- cubic iron platinum (FePt) in Pm-3m: PBEsol (remark: not the ground state) net magnetic moment 1.69 μB per atom [measured: FePt (P4/mmm): saturation moment per atom = 1.7 μB (magnetization)]
- Cs2ClBr in P4/mmm, +3% biaxial strain in the (001) plane: PBEsol+D3(BJ) mean electron effective mass 0.35 electron masses
- SiGeC4N8 in P-43m: HSE06 computed smallest direct gap 5.602 eV
- tetragonal TaTiC₂ in P4/mmm: PBE formation energy -0.83 eV per atom
- tetragonal CaBaF₂Cl₂ in P4mm, +0.8% [001] uniaxial strain: LDA energy relative to the unstrained cell 0.146 meV/atom, uniaxial stress, positive in tension 0.416 GPa
- B2 rhodium aluminide: r²SCAN volume 13.2 Å³ per atom
- trigonal Al₃Ga₂InAs₆ in P31m: PBE+D3 computed band gap 0.74 eV
- hexagonal AlTi₄C₂Sb in P-6m2: r²SCAN (remark: doubtful: it includes the strain energy of another functional's geometry) formation energy -0.78 eV per atom
- orthorhombic ZrSi₂O₆ in C222, ε_biax = +4.5% in the (001) plane, all other strains zero: PBE mean electron effective mass 0.86 electron masses
- hexagonal hafnium disilicide (HfSi₂) in P6/mmm: SCAN formation energy -0.07 eV per atom
- rhombohedral ordered In₀.₇₅Ga₀.₂₅H₃ in R-3m: PBEsol lowest optical phonon at the zone centre (negative if imaginary) 41.88 cm⁻¹
- tetragonal ScMgSe₂I in I-4m2: PBEsol (remark: without LO-TO splitting) highest zone-center phonon frequency 295 cm⁻¹